DFT results

r2SCAN meta-GGA run on Hf4Ni3Rh [Pmm2] finished: volume = 16.5 Å³/atom
r2SCAN meta-GGA run on NbNiAs2 [Pnma] finished: volume = 15.4 Å³/atom; vs lab value: volume = 15.42 Å³/atom (diffraction)
r2SCAN meta-GGA run on Zr3AlN [Cmcm] finished: volume = 17.5 Å³/atom
r2SCAN meta-GGA run on Ca2ZrO4 [Pbam] finished: volume = 13.2 Å³/atom